DFT results

- hexagonal lanthanum manganese gallium sulfide La3MnGaS7 (P63, No. 173): DFT-HSE06 (remark: not the ground state) cell volume per atom 23.1 A^3/atom [experimental value: volume 22.68 Å³/atom (diffraction)]
- tetragonal MgSc2Pt2 intermetallic (P4/mbm, No. 127): DFT-PBEsol cell volume per atom 18.7 A^3/atom
- orthorhombic germanium monosulfide (Amm2, No. 38): rev-vdW-DF2 cell volume per atom 21.3 A^3/atom [experimental value: GeS (Pnma): volume 20.54 Å³/atom (diffraction)]
- orthorhombic Ta2NiPd3Au2 intermetallic (C222, No. 21): DFT-r2SCAN cell volume per atom 15.3 A^3/atom
- tetragonal Zr4PdAu intermetallic (P4/mmm, No. 123): DFT-HSE06 cell volume per atom 20.5 A^3/atom
- Y2Pt3PdCd2 (Cm): DFT-PBEsol cell volume per atom 19.5 A^3/atom
- Pd5Se4 (P21/c): DFT-PBEsol cell volume per atom 18.2 A^3/atom
- tetragonal SrScPt2Zn intermetallic (I-4m2, No. 119): DFT-r2SCAN cell volume per atom 21.2 A^3/atom
- Ba2Sr4Bi3O2 (I4/mmm): WC cell volume per atom 31.9 A^3/atom
- La4Pt2Pd2As3P (Imm2): DFT-r2SCAN cell volume per atom 22.2 A^3/atom
- monoclinic WReS2Te2 (Cm, No. 8): r²SCAN+D3(BJ) cell volume per atom 21.6 A^3/atom
- orthorhombic cadmium magnesium oxide Cd2MgO3 (Cmc21, No. 36): MACE-MPA-0 (machine-learned potential) cell volume per atom 15.2 A^3/atom
- monoclinic CsLi3Ta2Nb2S12 (C2/m, No. 12): DFT-PBEsol cell volume per atom 19.4 A^3/atom
- cubic Na4Cd4As3P (P-43m, No. 215): DFT (LDA) cell volume per atom 21.6 A^3/atom
- NaCl-type thulium monosulfide: SOGGA cell volume per atom 20.0 A^3/atom
- monoclinic Mg3Y3LuCo2 intermetallic (Pm, No. 6): DFT-r2SCAN cell volume per atom 23.5 A^3/atom